Simulation summary

Sr6RhAg2 (space group P2_1/c) by r2SCAN → g(E_F) 0.58 per eV per atom
Zr3Ir2PdZn3 (space group P-62m) by r2SCAN → average atomic basin volume of zirconium from Bader analysis 13.7 Å³, average atomic basin volume of iridium from Bader analysis 24.1 Å³, average atomic basin volume of palladium from Bader analysis 20.2 Å³, average atomic basin volume of zinc from Bader analysis 14.7 Å³
NaAgPb2Br6 (space group R3) by r2SCAN+rVV10 → V_zz(Na) 0.109 ×10²¹ V/m², Na quadrupolar asymmetry parameter η_Q 0.00, magnitude of C_Q(Na) 0.274 MHz, max. NQR freq. (Na) 0.137 MHz, V_zz(Ag) 0.72 ×10²¹ V/m², Ag quadrupolar asymmetry parameter η_Q 0.00
TiTaC (space group P3m1) by r2SCAN → first-neighbor distance r(Ti–C) 2.13 Å, first-neighbor distance r(Ta–C) 2.18 Å
PbZn4SiTeO10 (space group Pnma) by r2SCAN → c-axis hole mass m_h,c 2.9 mₑ, m_h* along a 2.9 mₑ, hole effective mass along b 28 mₑ
ordered Sn0.5Ge0.5P (space group Ima2) by r2SCAN → real dielectric function ε_1(633 nm) 7.3, imaginary relative permittivity (2nk) at 633 nm 16
CaMg2Zn6 (space group Immm) by r2SCAN → imaginary part of the interband dielectric function at 3 eV 8.9, imaginary part of the interband dielectric function at 5 eV 3.1
CaMg2Pd3 (space group P4/mmm) by r2SCAN → mean atoms-in-molecules (AIM) charge on Ca 1.30 e, mean atoms-in-molecules (AIM) charge on Mg 1.58 e, mean atoms-in-molecules (AIM) charge on Pd -1.49 e
Sr3NiScO6 (space group C2/c) by r2SCAN+U → electron effective mass along the b axis 2.9 mₑ, electron effective mass along the a axis 3.1 mₑ
K5CoO2S (space group P4/mmm) by r2SCAN+rVV10 → ΔE to next VB (same spin) 0.01 eV
Ni2In2Ga (space group Immm) by r2SCAN → mean atoms-in-molecules (AIM) charge on Ni -0.51 e, mean atoms-in-molecules (AIM) charge on In 0.43 e, mean atoms-in-molecules (AIM) charge on Ga 0.15 e
Sr8PdGa2 (space group C2/m) by r2SCAN+rVV10 → magnitude of C_Q(Ga) 12.4 MHz, max. NQR freq. (Ga) 6.46 MHz
CsZnBe3F9 (space group P-6c2) by r2SCAN → c-axis hole mass m_h,c 9.2 mₑ
La4YS4 (space group I4/m) by r2SCAN+rVV10 → imaginary part of the interband dielectric function at 0.5 eV 58, imaginary part of the interband dielectric function at 0.75 eV 41, imaginary part of the interband dielectric function at 1 eV 23, imaginary part of the interband dielectric function at 1.25 eV 12, imaginary part of the interband dielectric function at 1.5 eV 8.0, imaginary part of the interband dielectric function at 2 eV 4.1
NiAs-type PtBi (space group P63/mmc) by r2SCAN → atomic volume 23.0 Å^3/atom; vs observed: volume = 22.13 Å³/atom (diffraction)
FeCo2 (space group P4/mmm) by r2SCAN → bulk elastic modulus 200 GPa